DFT results

Ag1 Au1 K4 Sb2 (C2/m); HSE06 hybrid DFT; calculated band gap: 1.40 eV
ordered Mg0.5Cd0.5ZnSiO4 (C2/m); HSE06 hybrid DFT; calculated band gap: 4.10 eV
ordered W0.5Mo0.5Te0.25S0.75Se (Pm); revTPSS; calculated band gap: 0.76 eV
cubic GaP, (110) surface plane, 7.7 Å thick; RPBE; calculated band gap: 1.32 eV [measured: bulk GaP (zinc-blende, F-43m): band gap = 2.3 eV (indirect)]
ZB GaAs; HSE06 hybrid DFT; calculated band gap: 1.39 eV [measured: band gap = 1.43 eV (bulk)]
scheelite-type AgReO4, (001) surface plane, 8.7 Å thick; r2SCAN meta-GGA; calculated band gap: 2.21 eV
cubic BaSnO3 (Pm-3m); DFT (PBE); calculated band gap: 0.50 eV [measured: band gap = 2.95 eV (cubic perovskite, single crystal, optical transmission)]
ordered Cd0.5Zn0.5Se (R3m), (11-20) surface plane, 8.4 Å thick; DFT-LDA; calculated band gap: 1.43 eV [measured: bulk Cd0.5Zn0.5Se (alloy, F-43m): band gap = 2.1 eV (experimental value quoted from Adachi's 2009 compilation)]